trigonal GeSc4Se7 (P-3m1, trigonal); HSE06; calculated minimum direct band gap 1.943 eV
tetragonal Ag2BiGaS4 (I-42m, tetragonal); CAM-B3LYP; calculated minimum direct band gap 4.394 eV
rhombohedral YAgSeTe (R-3m, rhombohedral); r2SCAN0; calculated minimum direct band gap 3.623 eV
HfSiO4 (Cmmm), -1.2% biaxial strain in the (010) plane; PBEsol; calculated minimum direct band gap 1.902 eV
monoclinic InAl3P2SbAs (Cm, monoclinic), biaxial ε∥ = +2%, (100) plane; HSE06; calculated minimum direct band gap 1.435 eV; hole effective mass (harmonic mean over directions) 0.245 m_e; strain energy per atom 9.238 meV/atom; mean biaxial stress (tension positive) 2.970 GPa
Ga2AlP3 (Cm); HSE06@PBE; calculated minimum direct band gap 2.296 eV
tetragonal Pb2Sn2STe3 (P4mm, tetragonal); HSE06; calculated minimum direct band gap 0.239 eV; median optical transition energy 2.274 eV
hexagonal CsPbGeO3F (P-6m2, hexagonal); HSE06; calculated minimum direct band gap 4.426 eV
orthorhombic Bi2TeO6 (Cmce, orthorhombic); revM11; calculated minimum direct band gap 7.722 eV; median optical transition energy 13.47 eV
Al3NO7 (R3m); HSE06; calculated minimum direct band gap 4.505 eV
monoclinic ScNaV2O7 (C2, monoclinic), keeping the ScAgV2O7 lattice; DD-r2SCANH; calculated minimum direct band gap 5.756 eV
monoclinic MgIn2Se2Te2 (C2, monoclinic), biaxial ε∥ = -1.2%, (001) plane; evGW0@r2SCAN; calculated minimum direct band gap 2.282 eV
monoclinic Ba2PbZr3O9 (C2, monoclinic), biaxial ε∥ = +3.6%, (100) plane; ωB97X; calculated minimum direct band gap 9.999 eV
BaLa2SnO6 (R-3); r²SCAN; calculated minimum direct band gap 4.614 eV
monoclinic SnSeO5 (C2/c, monoclinic), at 6 GPa; HSE06; calculated minimum direct band gap 3.894 eV; median optical transition energy 11.21 eV
triclinic BaLaZnNbO6 (P1, triclinic); r²SCAN; calculated minimum direct band gap 3.685 eV
monoclinic Ba2LaNbO6 (C2/m, monoclinic); DD-r2SCANH; calculated minimum direct band gap 5.401 eV
triclinic C6H18N8O6S2 (P-1, triclinic), -3.6% biaxial (001) strain at constant perpendicular cell length; HSEsol; calculated minimum direct band gap 4.059 eV
orthorhombic Cs3NbO2S2 (Imm2, orthorhombic), keeping the Cs3VO2S2 lattice; DSH; calculated minimum direct band gap 5.552 eV
CdMg2ZnTe4 (Pmm2); GLLB-SC; calculated minimum direct band gap 2.586 eV
Ga3PAs2 (I-4m2); evGW0@r2SCAN; calculated minimum direct band gap 2.023 eV
rhombohedral ordered Sn0.125Si0.875C (R3m, rhombohedral), +2% biaxial (0001) strain at constant perpendicular cell length; PBEsol; calculated minimum direct band gap 2.403 eV
rhombohedral LiAlSnPbO6 (R3, rhombohedral); HSE06; calculated minimum direct band gap 2.880 eV
Ge (P43212), +1% biaxial strain in the (001) plane, other dimensions held; MS0; calculated minimum direct band gap 0.601 eV
triclinic HgZn2Cd2STe4 (P1, triclinic); HSE06; calculated minimum direct band gap 1.356 eV
chalcopyrite AGSe; rSCAN; calculated minimum direct band gap 0.780 eV; vs expt.: band gap = 1.83 eV
orthorhombic zinc germanium phosphide (Aem2, orthorhombic); r²SCAN; calculated minimum direct band gap 0.552 eV; vs expt.: ZnGeP2 (chalcopyrite, I-42d): smallest direct gap = 2.37 eV (298 K)
La4PdO7 (C2/m); MS1; calculated minimum direct band gap 1.415 eV
orthorhombic BeHg3Se2Te2 (Cmm2, orthorhombic); B1WC; calculated minimum direct band gap 0.909 eV
cubic PbH4 (I-43m, cubic); HSE06+D3; calculated minimum direct band gap 5.849 eV
tetragonal carbon diselenide (P42/mnm, tetragonal); GW (G₀W₀@r2SCAN); calculated minimum direct band gap 4.492 eV
Ge4Zn2O4Br3Cl (P1), at 2 GPa; GW (G₀W₀@HSE06); calculated minimum direct band gap 3.735 eV